Compound	Symmetry	Case	Method	Remark	Result	measured
platinum (Pt)	Fm-3m	neutral interstitial nitrogen, pure-element reservoirs, 27-atom supercell	rSCAN	doubtful: it includes the strain energy of another functional's geometry	formation energy 2.31 eV	-
(110)-oriented Heusler LiPd2Ge surface	Fm-3m	4.2-Å-thick slab	DFT (PBEsol)	-	surface energy 0.98 J/m2	-
GeSSe	-	freestanding sheet	r2SCAN meta-GGA	doubtful	electron affinity 5.59 eV	-
hexagonal zinc telluride	P6_3mc	magnesium dopant on a zinc site, +0.8% biaxial strain in the (0001) plane, 1/18 doping	PET-OMat-S+D3(BJ) (machine-learned potential)	-	substitution energy -0.83 eV	-
Sb2SeTe2	R3m	-	PBEsol+D3(BJ)	-	volume 28.1 Å³/atom	Sb2SeTe2 (R-3m): volume = 30.32 Å³/atom (302 K, diffraction)
Mg2CdZnO4	C2/m	-	MACE-MPA-0 (machine-learned potential)	-	bulk modulus 142 GPa	-
Sc2O3	R-3c	(0001) surface, 4.8 Å film	HSE06 hybrid DFT	-	ionization energy 4.81 eV	-
GeSc2SeTe3	Imm2	-	rev-vdW-DF2	doubtful: it includes the strain energy of another functional's geometry	formation energy -0.91 eV/atom	-
mercury(II) selenide (HgSe)	P3_221	-	HSE06@PBE	-	computed band gap 1.51 eV	HgSe (F-43m): band gap = 0.0 eV (zero-gap material)
LaYNb2O8	C2	molybdenum dopant on a niobium site (site 2 of 2), site fraction 1/4	PBEsol+U	-	net spin moment of the cell 1 μB; largest spin moment on one atom 0.860 μB	-
diniobium pentoxide (Nb2O5)	Pmmn	(010) facet, 6.4-Å-thick slab	r2SCAN meta-GGA	-	computed band gap 2.35 eV	Nb2O5 (phase not stated): band gap = 3.4 eV (n-type)
hafnium titanate (HfTiO4)	C2/m	neutral hafnium vacancy, pure-element reservoirs, 36-atom supercell	DFT (PBEsol)	doubtful	formation energy 15.53 eV	-
SrSnP	P4/nmm	-	DFT (PBEsol)	-	density of states within about 0.2 eV of the Fermi level 0.267 states/eV per atom	-
strontium diiodide (SrI2)	Pnma	(100) facet, 18.9-Å-thick slab	DFT (PBE)	-	mean distance to the nearest neighbour 3.345 Å; distance between the film's outermost nuclei 16.07 Å; shortest distance between two atoms 3.279 Å	-
akimotoite (magnesium metasilicate)	-	(0001) facet, 9.1-Å-thick slab	r2SCAN+rVV10	-	electron affinity 0.80 eV	-
Sc2TiSiO7	Cm	neutral Cu interstitial, 33-atom cell	r2SCAN meta-GGA	-	computed widest gap near the Fermi level 2.223 eV; computed gap between filled and empty levels 0.000 eV	-